Simulation summary

Task: estimate the PBEsol+D3 result for MgZnSe2 in P3m1 (+0.75% uniaxial strain along [0001]).
Answer: volume 24.3 Å³/atom

Q: What does DFT-LDA give for Ta₂N in #166?
A: The density is 16.04 g/cm³, the mean distance to the nearest neighbour is 2.163 Å, the lattice constant a is 2.980 Å, the lattice constant c is 15.18 Å and the mean distance from the Ta site to its 3 nearest neighbours is 2.163 Å.
In the lab, Ta2N (hexagonal, P63/mmc) shows a density of 15600 kg/m³.

Task: estimate the DFT-LDA result for Ta₄FeTe₄Se₄ in #216 (remark: not the ground state; doubtful: it includes the strain energy of another functional's geometry).
Answer: energy of formation -0.38 eV/atom

Q: What does PET-OMAD-S (machine-learned potential) give for HfZr₅Ti₄Si₆ in #38?
A: The lowest optical phonon at the zone centre (negative if imaginary) is 71.76 cm⁻¹.

Task: estimate the DFT (PBEsol) result for Fe₇O₈ in #166 (-4.5% uniaxial strain parallel to [0001]).
Answer: mean transverse strain 1.867 %

Q: What does PET-OMat-S (machine-learned potential) give for WVN2 in P3m1 (+1.8% shear strain between [1-100] and [11-20])?
A: The energy relative to the unstrained cell is 0.443 meV/atom and the shear stress is 0.777 GPa.

Q: What does PET-OMAD-S (machine-learned potential) give for MgCdSe2 in P3m1?
A: The elastic constant C44 is 11.10 GPa, the Poisson's ratio (Hill average) is 0.377, the longitudinal speed of sound in a polycrystal is 3.780 km/s, the transverse speed of sound in a polycrystal is 1.680 km/s and the elastic Debye temperature is 187.7 K.

Q: What does DFT-LDA give for TiHf₂Si₆ in #21 (lattice fixed to that of TiTa₂Si₆)?
A: The density of states within about 0.2 eV of the Fermi level is 0.371 states/eV per atom.

Task: estimate the CHGNet 0.3.0 (machine-learned potential) result for Al₅GaAs₄Sb₂ in #1 (+2% isotropic strain within the (100) plane).
Answer: volume 25.7 Å³/atom

Q: What does WC give for HfTi2MoO8 in Imm2?
A: The density of states within about 0.4 eV of the Fermi level is 0.280 states/eV per atom, the spin polarisation near the Fermi level is 74.72 % and the largest spin moment on one atom is 1.383 μB.

Task: estimate the rSCAN result for delta-WN in P-6m2.
Answer: volume 10.1 Å³/atom
Experiment gives it a volume of 10.23 Å³/atom (diffraction).

Task: estimate the PBE+D3(BJ) result for PbVO3 in P4mm (spins alternating (110) planes).
Answer: volume 13.6 Å³/atom
As measured, PbVO3 (P4mm) has a volume of 13.49 Å³/atom (293 K, diffraction).

Q: What does DFT-LDA give for InTe in #194?
A: The volume is 33.4 Å³/atom.
Measurements on InTe (Fm-3m) find a volume of 29.22 Å³/atom (diffraction).

Task: estimate the DFT (PBE) result for InBP₂ in #160.
Answer: volume 18.5 Å³/atom

Task: estimate the r2SCAN meta-GGA result for Ca₃WO₆ in #148.
Answer: energy of formation -3.09 eV/atom
Experimentally, Ca3WO6 (P21/c) has a formation enthalpy of -2930 kJ/mol, or -3.04 eV/atom (298 K, thermochemical tables).

Q: What does MACE-MPA-0 (machine-learned potential) give for Li₂PtPdZn₄ in #166 (remark: without LO-TO splitting)?
A: The top optical phonon is 347 cm-1.

Task: estimate the DFT (PBEsol) result for TaNbW₂ in #12 (ordered C2/m structure with 67% unlike-atom pairs).
Answer: volume 16.5 Å³/atom

Task: estimate the AM05 result for B2 VFe.
Answer: volume 11.4 Å³/atom
Measurements on VFe (Pm-3m) find a volume of 12.32 Å³/atom (diffraction).

Q: What does DFT-LDA give for Ge5SiN8 in F-43m?
A: The volume is 9.7 Å³/atom.

Q: What does r2SCAN meta-GGA give for LiMg2Pd in Fm-3m?
A: The volume is 16.6 Å³/atom.

Task: estimate the r2SCAN+D3(BJ)-ATM result for InSc₃N₄ in #25.
Answer: calculated smallest direct gap 1.884 eV

Task: estimate the MACE-MPA-0 (machine-learned potential) result for La₂MnAlO₆ in #123.
Answer: shear modulus (Hill average) 89.35 GPa, Young's modulus (Hill average) 228.9 GPa, elastic constant C11 289.7 GPa, elastic constant C12 121.6 GPa, elastic constant C13 128.4 GPa and elastic constant C33 238.4 GPa

Q: What does DFT (PBEsol) give for ZnO in F-43m (+1.5% biaxial strain in the (111) plane)?
A: The mean electron mass is 0.11 m_e.
Measurements on unstrained ZnO (phase not stated) find an electron mass of 0.275 m_e (6 K, cyclotron resonance).

Task: estimate the DFT (PBE) result for WMo₂ in #69.
Answer: volume 15.9 Å³/atom

Q: What does DFT (PBE) give for Pb₂SnTiO₆ in #6?
A: The energy of formation is -1.80 eV/atom.

Task: estimate the HSE06@PBE result for In₄Al₂P₃As₃ in #25 (-1% isotropic strain within the (001) plane).
Answer: calculated smallest direct gap 1.397 eV

Task: estimate the PBEsol0 result for Sr₂GeMnO₆ in #164 (under 4.5 GPa) (remark: not the ground state).
Answer: largest spin moment on one atom 2.584 μB

Q: What does PBEsol+SOC give for fcc Pb?
A: The density of states within about 0.2 eV of the Fermi level is 0.510 states/eV per atom and the mean Fermi velocity is 13.47 10⁵ m/s.

Q: What does DFT (PBEsol) give for GeSi₅ in #44?
A: The lattice constant a is 3.876 Å, the lattice constant b is 11.62 Å, the lattice constant c is 5.475 Å, the density is 2.869 g/cm³, the mean distance to the nearest neighbour is 2.361 Å and the shortest distance from Ge to its first shell of neighbours is 2.396 Å.

Q: What does DFT (PBE) give for Fe₂CoNiB₄ in #6 (-1.5% isotropic strain within the (100) plane)?
A: The density of states within about 0.2 eV of the Fermi level is 0.425 states/eV per atom, the spin polarisation near the Fermi level is -54.67 % and the largest spin moment on one atom is 0.840 μB.

Task: estimate the DFT (PBEsol) result for AgTaO3 in R-3c (+1.5% uniaxial strain along [0001]).
Answer: mean electron mass 0.45 m_e

Task: estimate the DFT (PBEsol) result for Al₂PSb in #156.
Answer: lowest optical phonon at the zone centre (negative if imaginary) 63.63 cm⁻¹